First-principles data

crystal, space group, system, theory, remark, result, experimental value
zinc-blende GeSi, F-43m, -, r2SCANh, -, calculated lowest direct bandgap 2.70 eV; theoretical density 3.95 g/cc; energy relative to competing phases 11 meV/atom, -
ordered Ge₀.₇₅Si₀.₂₅, "P4̄m2, No. 115", -, DFT-HSE06, -, calculated lowest direct bandgap 1.18 eV; bandgap calculated with spin–orbit coupling (SOC) 0.81 eV; theoretical density 4.61 g/cc; energy relative to competing phases 11 meV/atom, -
orthorhombic MgGeN₂, -, -, r2SCANh, -, calculated lowest direct bandgap 4.14 eV; bandgap calculated with spin–orbit coupling (SOC) 4.14 eV; theoretical density 4.45 g/cc; energy relative to competing phases -255 meV/atom, "density 4.41 g/cm³ (X-ray density, X-ray powder diffraction); MgGeN2 (Pna21): band gap 4.28 eV (film, optical transmittance)"
MnAlCl₆, "P1, No. 1", -, DFT-HSE06, -, calculated lowest direct bandgap 1.92 eV, -
Bi2GeTe4, R-3m, -, DFT-HSE06, -, calculated lowest direct bandgap 1.04 eV; bandgap calculated with spin–orbit coupling (SOC) 0.00 eV, "optical gap 0.23 eV (298 K), band gap 0.23 eV"
CdHfO3, Pnma, -, DFT-HSE06, -, calculated lowest direct bandgap 4.06 eV, -
La₃ScO₆, "Ia3̄, No. 206", -, DFT-HSE06, -, calculated lowest direct bandgap 4.17 eV, -
orthorhombic perovskite CaZrS₃, -, -, DFT-HSE06, -, calculated lowest direct bandgap 2.02 eV; bandgap calculated with spin–orbit coupling (SOC) 2.00 eV, -
BaGa₂As₂O₇, "R32, No. 155", -, DFT-HSE06, -, calculated lowest direct bandgap 5.54 eV; theoretical density 4.28 g/cc; energy relative to competing phases -28 meV/atom, -
Mn2V3O8, C2/m, -, DFT-HSE06, -, calculated lowest direct bandgap 2.04 eV, -
K₃MnO₃, "P2₁/c, No. 14", -, r2SCAN+U, -, calculated lowest direct bandgap 2.19 eV, -
BiScS₃, "Pnma, No. 62", -, DFT-HSE06, -, calculated lowest direct bandgap 2.24 eV, -
Bi₄O₄Se₃, "Amm2, No. 38", -, DFT-HSE06, -, calculated lowest direct bandgap 1.59 eV; bandgap calculated with spin–orbit coupling (SOC) 0.69 eV, -
BaMg₂O₃, "Cmc2₁, No. 36", spin-unpolarized, DFT-r2SCAN, -, calculated lowest direct bandgap 4.32 eV, -
Li2MnN2, Ibam, -, r2SCANh, -, calculated lowest direct bandgap 1.88 eV; theoretical density 3.18 g/cc; energy relative to competing phases 46 meV/atom, -
ZnV2O6, Pbcn, -, DFT-HSE06, -, calculated lowest direct bandgap 3.55 eV, "ZnV2O6 (C2/m): smallest direct gap 2.6 eV (powder, diffuse reflectance)"
PrNiBi, F-43m, -, DFT-HSE06, 4f levels left out, calculated lowest direct bandgap 1.38 eV, -
SrZn₂As₂, "Pnma, No. 62", -, DFT-HSE06, -, calculated lowest direct bandgap 1.10 eV; bandgap calculated with spin–orbit coupling (SOC) 1.02 eV, -
PtGeTe, P213, -, DFT-HSE06, -, calculated lowest direct bandgap 0.89 eV, -
PbBiO(PO4), P-1, -, DFT-HSE06, -, calculated lowest direct bandgap 4.81 eV, -
Li₂PbSiO₄, "P3₁21, No. 152", -, DFT-HSE06, -, calculated lowest direct bandgap 4.33 eV, -
β-InSe, "P6₃/mmc, No. 194", -, DFT-HSE06, -, calculated lowest direct bandgap 1.27 eV; bandgap calculated with spin–orbit coupling (SOC) 1.24 eV, "band gap 1.34 eV (as the energy of the lowest free exciton, at 17 K, by optical absorption, on a single crystal)"
BaNiF₆, "R3̄m, No. 166", -, r2SCAN+U, -, calculated lowest direct bandgap 2.40 eV, -
CuHg₂GaTe₄, "I4̄, No. 82", -, DFT-HSE06, -, calculated lowest direct bandgap 0.55 eV; bandgap calculated with spin–orbit coupling (SOC) 0.28 eV, -